Calculated properties

triclinic FeTeBr7 (P1); r2SCAN+U+rVV10; volume: 32.9 Å³/atom [experiment: volume = 33.42 Å³/atom (diffraction)]
trigonal Nb2W4Mo3 (P-3m1); r2SCAN; volume: 16.2 Å³/atom
tetragonal Co2VSi (P4/mmm); r2SCAN; volume: 10.8 Å³/atom
FeNbSe3 (P21/m); r2SCAN+rVV10; volume: 22.0 Å³/atom
monoclinic C7H7ClCuN (P21/c); r2SCAN+rVV10; volume: 10.7 Å³/atom
orthorhombic Y5Al2 (Ibam); r2SCAN; volume: 28.1 Å³/atom
orthorhombic LaFe4Al (Cmmm); r2SCAN; volume: 16.4 Å³/atom
monoclinic Mg2Ag5Al3 (C2/m); r2SCAN; volume: 18.0 Å³/atom
Ni2Rh5Pt (I4/mmm); r2SCAN; volume: 13.3 Å³/atom
tetragonal La2YAg5 (I4/mmm); r2SCAN; volume: 24.2 Å³/atom
cubic TlUO3 (Pm-3m); r2SCAN+U; volume: 16.3 Å³/atom
monoclinic Ca3Zr2SnN6 (C2/m); r2SCAN; volume: 13.2 Å³/atom
tetragonal TiFeNi2 (P4/mmm); r2SCAN; volume: 11.8 Å³/atom
rhombohedral Sc2NiRu3 (R-3m); r2SCAN; volume: 15.5 Å³/atom
hexagonal CaZnOSe (P63mc); r2SCAN; volume: 18.7 Å³/atom
orthorhombic VRh2Zn (Pmmm); r2SCAN; volume: 13.4 Å³/atom
orthorhombic Sr2IrAuIn4 (Amm2); r2SCAN; volume: 25.0 Å³/atom
orthorhombic La2Pd4Zn3 (Cmce); r2SCAN; volume: 18.9 Å³/atom
tetragonal Sr2SnBi2 (P4/mbm); r2SCAN+rVV10; volume: 34.2 Å³/atom
tetragonal HfTa3Mn4 (P4/mmm); r2SCAN; volume: 14.4 Å³/atom
tetragonal Zr4PdZn (I422); r2SCAN; volume: 20.1 Å³/atom
cubic TaNb2Ru (F-43m); r2SCAN; volume: 16.6 Å³/atom
monoclinic Ba2Pt6ZnAs (C2/m); r2SCAN; volume: 21.9 Å³/atom
KLi2AsBr6 (R-3); r2SCAN+rVV10; volume: 29.8 Å³/atom